Computed values

Formula & Symmetry & Functional & Volume per atom [A^3/atom] & experimental value \\
\hline
LuScTa2O8 & Cm & SevenNet-0 (machine-learned potential) & 14.5 & - \\
Sc₂InN₃ & No. 71 & r2SCAN meta-GGA & 11.9 & - \\
AlB2N3 & Cc & CHGNet 0.3.0 (machine-learned potential) & 9.2 & - \\
ordered Cd₀.₂Zn₀.₈Se & No. 8 & GGA-PBEsol & 23.4 & - \\
Mg₂Hg₂Se₂TeS & No. 6 & optB88-vdW & 29.0 & - \\
ordered Sn₀.₂₅Ge₀.₇₅ & No. 42 & PW91 & 28.7 & - \\
Cu₂CdSnO₄ & No. 12 & MACE-MPA-0 (machine-learned potential) & 14.7 & - \\
ordered MgSe₀.₅S₀.₅ & No. 123 & GGA-PBE & 19.4 & - \\
Cd₃S₂Se & No. 164 & GGA-PBEsol & 20.5 & - \\
CoPd & No. 166 & EAM (force field) & 13.2 & - \\
WMo6 & C2/m & GGA-PBE & 15.9 & - \\
PbTa₂SiC₂Ge₂ & No. 3 & PET-MAD-S 1.6 (machine-learned potential) & 19.0 & - \\
HfTiZr2O8 & P-1 & GGA-PBE & 12.3 & - \\
4H-Cu & - & EAM (force field) & 11.8 & Cu (Fm-3m): volume = 11.83 Å³/atom (diffraction) \\
PbSnSe3 & R3m & rev-vdW-DF2 & 27.2 & - \\
TiZrPTe₂ & No. 160 & PBE+D3(BJ) & 22.1 & - \\